MoSTe in No. 160, +2% uniaxial strain along [1-100], other dimensions held | HSE06@PBE | computed VBM–CBM gap: 0.87 eV
AsIn in No. 186, on the lattice of InSb | PET-OMat-S+D3(BJ) (machine-learned potential) (remark: without LO-TO splitting) | highest phonon wavenumber at q = 0 (without LO–TO splitting): 157 1/cm; vs experimental value: unstrained AsIn (zinc blende, F-43m): highest zone-centre phonon = 217.3 cm⁻¹ (300 K, Raman)
cubic perovskite Br3CdCs in No. 221 | SevenNet-0 (machine-learned potential) | polycrystalline longitudinal sound velocity: 2.957 km s⁻¹ | vt (polycrystal): 1.512 km s⁻¹ | Debye temperature (elastic): 153.6 K
C4HfMoTa2 in No. 160 | WC (remark: doubtful: it includes the strain energy of another functional's geometry) | formation energy from the elements: -0.60 eV/atom
InSe in R3m, +1.5% biaxial strain in the (0001) plane | PBE+D3 | atomic volume: 30.5 Å³/atom
AlNbO4 in No. 60, +2.4% biaxial strain in the (001) plane | r²SCAN+D3(BJ)-ATM | harmonic mean of the directional hole effective masses: 1.488 m0 | strain energy Es: 14.76 meV per atom | avg. in-plane stress (+ = tension): 9.556 GPa
C10HfSi8Ta in No. 8 | PBE | atomic volume: 11.3 Å³/atom
3R-S2Ta in No. 160 | rev-vdW-DF2 | atomic volume: 19.3 Å³/atom; vs experimental value: S2Ta (Fmm2): volume = 35.06 Å³/atom (diffraction)